Calculated properties

compound & symmetry & measured & theory & volume [A^3/atom] \\
\hline
HfAlC$_{2}$ & P4/mmm & - & r²SCAN & 11 \\
MgGa2 & I4/mmm & MgGa2 (P63/mmc): volume 19.01 Å³/atom (diffraction) & GGA-PBEsol & 18 \\
TaNb$_{3}$Au$_{2}$ & Imma & - & HSE & 18 \\
TaNb$_{3}$Pt$_{4}$Si$_{4}$ & Pm & - & r²SCAN & 15 \\